Computed values

compound & space group & system & method & result & measured \\
\hline
WMoGe$_{2}$Si$_{2}$ & C2/m & - & PBEsol+SOC & DOS within ~0.2 eV of E$_{F}$ 0.150 states/eV per atom & - \\
Sc$_{2}$AgLiS$_{4}$ & I-4 & - & r²SCAN+D3(BJ)-ATM & enthalpy of formation -1.62 eV/atom & - \\
K5AgO2S & P4/mmm & - & DFT-HSE06 & cell volume per atom 27.9 Å3/atom & - \\
Al$_{2}$PtTi & P4/mmm & constrained to the TiNiAl$_{2}$ lattice & TM & calculated band-gap energy 0.00 eV & - \\
alpha-Al$_{4}$SiC$_{4}$ & - & +2.25% [11-20] uniaxial strain & DFT-r2SCAN & cell volume per atom 11.3 Å3/atom & unstrained Al4SiC4 (P63mc): volume 11.20 Å³/atom (298 K, diffraction) \\
NaBiZr2O6 & R3 & - & r²SCAN+D3(BJ)-ATM & harmonic mean of the directional hole effective masses 3.435 m₀ & - \\
Sn3Ge2Si3 & P3m1 & - & WC & cell volume per atom 26.3 Å3/atom & - \\
Al$_{2}$InNP$_{2}$ & I-4m2 & - & DFT-HSE06 & calculated E$_{g}$^dir 1.056 eV & - \\